Simulation summary

With MACE-MPA-0 (machine-learned potential), we obtain for TiAg2Al4 [R-3m] an elastic tensor component C44 of 31.14 GPa, a ν_VRH of 0.313, a longitudinal sound velocity vl (polycrystalline) of 5.144 km/s, a polycrystalline transverse sound velocity of 2.683 km/s and a Debye temperature (elastic) of 345.3 K. Calculations on CoAu3 [I4/mmm] with MACE-MPA-0 (machine-learned potential) (remark: not the ground state) yield an elastic tensor component C44 of 45.67 GPa, a ν_VRH of 0.401, a longitudinal sound velocity vl (polycrystalline) of 3.376 km/s, a polycrystalline transverse sound velocity of 1.375 km/s and a Debye temperature (elastic) of 182.1 K. Calculations on Li2TiI6 [P-31m] with PET-OMAD-S+D3(BJ) (machine-learned potential) yield an elastic tensor component C44 of 12.83 GPa and a ν_VRH of 0.244. Calculations on tetragonal Cd3BN3 [P4/mmm, tetragonal] with SevenNet-l3i5 (machine-learned potential) yield an elastic tensor component C44 of 16.75 GPa, a ν_VRH of 0.377, a longitudinal sound velocity vl (polycrystalline) of 4.342 km/s, a polycrystalline transverse sound velocity of 1.932 km/s and a Debye temperature (elastic) of 268.9 K. With BEEF-vdW, we obtain for Ca2MnBr6 [R-3] an elastic tensor component C44 of 2.96 GPa, a largest atomic spin magnetic moment of 4.480 μ_B and a ν_VRH of 0.285. With HSE06, we obtain for cubic LiMgPdPb intermetallic [F-43m, cubic] an elastic tensor component C44 of 51.77 GPa, a ν_VRH of 0.307, a longitudinal sound velocity vl (polycrystalline) of 3.656 km/s, a polycrystalline transverse sound velocity of 1.931 km/s and a Debye temperature (elastic) of 245.5 K. Experimentally, Ir (Fm-3m) has a C44 of 256 GPa (fcc, 298 K), a Poisson's ratio of 0.26 (fcc, 298 K, annealed), a longitudinal speed of sound of 5380 m/s (fcc, 293 K), a transverse speed of sound of 3.29 km/s (polycrystal) and a Debye temperature of 420 K (cubic). Calculations on Ir with r²SCAN yield an elastic tensor component C44 of 276.5 GPa, a ν_VRH of 0.239, a longitudinal sound velocity vl (polycrystalline) of 5.591 km/s, a polycrystalline transverse sound velocity of 3.275 km/s and a Debye temperature (elastic) of 445.4 K. With PET-OMat-S (machine-learned potential), we obtain for Sn6NO [R-3] (on the lattice of V6NO) an elastic tensor component C44 of 28.72 GPa, a ν_VRH of 0.463, a longitudinal sound velocity vl (polycrystalline) of 6.338 km/s, a polycrystalline transverse sound velocity of 1.669 km/s and a Debye temperature (elastic) of 239.0 K. Calculations on hexagonal scandium zinc telluride (Sc6ZnTe2) [P-62m, hexagonal] with PET-OMat-S (machine-learned potential) yield an elastic tensor component C44 of 51.78 GPa, a ν_VRH of 0.281, a longitudinal sound velocity vl (polycrystalline) of 4.921 km/s, a polycrystalline transverse sound velocity of 2.714 km/s and a Debye temperature (elastic) of 318.6 K. Calculations on trigonal SnGe2SeTe2 [P-3m1, trigonal] with PET-MAD-S 1.6 (machine-learned potential) yield an elastic tensor component C44 of 45.15 GPa, a ν_VRH of 0.244, a longitudinal sound velocity vl (polycrystalline) of 3.722 km/s, a polycrystalline transverse sound velocity of 2.167 km/s and a Debye temperature (elastic) of 238.6 K. With PET-OMat-S (machine-learned potential), we obtain for Ta3Zr2CN4 [P3m1] an elastic tensor component C44 of 117.5 GPa, a ν_VRH of 0.254, a longitudinal sound velocity vl (polycrystalline) of 6.437 km/s, a polycrystalline transverse sound velocity of 3.695 km/s and a Debye temperature (elastic) of 539.5 K. Calculations on tetragonal HfTiCu intermetallic [P4/nmm, tetragonal] with PET-MAD-S 1.6 (machine-learned potential) yield an elastic tensor component C44 of 84.43 GPa, a ν_VRH of 0.283, a longitudinal sound velocity vl (polycrystalline) of 4.454 km/s, a polycrystalline transverse sound velocity of 2.449 km/s and a Debye temperature (elastic) of 317.4 K. With PET-MAD-S 1.6 (machine-learned potential), we obtain for tetragonal Ti2GeAs3 [P-4m2, tetragonal] an elastic tensor component C44 of 51.86 GPa, a ν_VRH of 0.251, a longitudinal sound velocity vl (polycrystalline) of 5.367 km/s, a polycrystalline transverse sound velocity of 3.093 km/s and a Debye temperature (elastic) of 398.6 K. Calculations on tetragonal Hf5Al3 intermetallic [I4/mcm, tetragonal] with PET-OMat-S (machine-learned potential) yield an elastic tensor component C44 of 19.32 GPa, a ν_VRH of 0.338, a longitudinal sound velocity vl (polycrystalline) of 4.082 km/s, a polycrystalline transverse sound velocity of 2.019 km/s and a Debye temperature (elastic) of 248.4 K. Calculations on CdMnSe2 [R3m] with SevenNet-0+D3(BJ) (machine-learned potential) (remark: not the ground state) yield an elastic tensor component C44 of 9.39 GPa, a ν_VRH of 0.405, a longitudinal sound velocity vl (polycrystalline) of 3.591 km/s, a polycrystalline transverse sound velocity of 1.434 km/s and a Debye temperature (elastic) of 161.7 K. Calculations on tetragonal In4GeP2Te [I-42m, tetragonal] with PBEsol yield an elastic tensor component C44 of 30.80 GPa, a ν_VRH of 0.300, a longitudinal sound velocity vl (polycrystalline) of 4.026 km/s, a polycrystalline transverse sound velocity of 2.150 km/s and a Debye temperature (elastic) of 233.8 K.